DFT results

1. InRhNbLi (space group F-43m, #216): PET-MAD-S 1.6+D3(BJ) (machine-learned potential) formation energy -0.40 eV per atom
2. ordered TaW$_{0.5}$Mo$_{1.5}$ (space group P4/mmm, #123): hybrid DFT (HSE06) (remark: doubtful: it includes the strain energy of another functional's geometry) formation energy -0.18 eV per atom
3. Ba3BeN2Se (space group P4/mmm): DFT-LDA formation energy -0.99 eV per atom
4. MoSn$_2$SiO$_6$ (space group R3, #146): vdW-DF-cx (remark: doubtful: it includes the strain energy of another functional's geometry) formation energy -1.85 eV per atom
5. Nb3Au (space group Pm-3n): hybrid DFT (HSE06) formation energy -0.10 eV per atom
6. VZr$_4$HfN$_6$ (space group P3m1, #156): N12 (remark: not the ground state; doubtful) formation energy -1.52 eV per atom
7. Al$_4$InN$_2$As$_3$ (space group I-4m2, #119): DFT (r2SCAN) formation energy -0.55 eV per atom
8. Ag$_3$Pt$_2$La (space group P6/mmm, #191): DFT (PBEsol) formation energy -0.42 eV per atom
9. CsLaTe2O8 (space group P-3m1): DFT (PBEsol) formation energy -1.59 eV per atom
10. NbTa$_2$ (space group P4/nmm, #129): GAM formation energy 0.00 eV per atom
11. Zn$_2$K$_3$CsSe$_4$ (space group Cm, #8): DFT (r2SCAN) formation energy -1.22 eV per atom
12. GaPd$_3$Ca$_2$ (space group R-3m, #166): DFT (r2SCAN) formation energy -0.81 eV per atom
13. MgV2Ga4 (space group I4/mmm): PET-OMAD-S (machine-learned potential) formation energy -0.21 eV per atom
14. AgMo$_3$ (space group P2/m, #10): hybrid DFT (HSE06) (remark: doubtful: it includes the strain energy of another functional's geometry) formation energy 0.46 eV per atom
15. AlIrO$_4$ (space group I4$_1$md, #109): DFT (PBEsol) formation energy -1.78 eV per atom
16. ScAuSi (space group F-43m): hybrid DFT (HSE06) (remark: doubtful: it includes the strain energy of another functional's geometry) formation energy -0.72 eV per atom
17. AlRhWNb (space group P4mm, #99): hybrid DFT (HSE06) (remark: doubtful: it includes the strain energy of another functional's geometry) formation energy -0.35 eV per atom
18. D019 InNi$_3$: DFT (PBEsol) formation energy -0.09 eV per atom [lab value: formation enthalpy -46.93 kJ/mol (298.15 K, experimental value quoted from Schmid)]
19. Cs$_3$At$_2$IBr$_3$Cl$_3$ (space group Cm, #8): AM05 (remark: doubtful: it includes the strain energy of another functional's geometry) formation energy -1.13 eV per atom
20. SnRh$_2$Li (space group Fm-3m, #225): hybrid DFT (HSE06) formation energy -0.76 eV per atom
21. Sn$_2$Ag$_2$Ni (space group P-6m2, #187): DFT-LDA (remark: doubtful: it includes the strain energy of another functional's geometry) formation energy -0.08 eV per atom
22. B11 TiAu (space group P4/nmm): RPA@r2SCAN formation energy -0.45 eV per atom
23. Pb$_2$ZnI$_6$ (space group C2/m, #12): MS0 (remark: doubtful: it includes the strain energy of another functional's geometry) formation energy -0.65 eV per atom
24. Ag2InBSe4 (space group I-4): DFT (PBEsol) formation energy -0.21 eV per atom